La2Ag2SbP (P-6m2) by revTPSS -> density of states N(E) averaged over approximately E<sub>F</sub> ± 0.2 eV 0.870 states/eV per atom
C15 CaAl2 (Fd-3m) by GGA-PBEsol -> volume 21 Å^3/atom [experimental value: volume = 21.49 Å³/atom (diffraction)]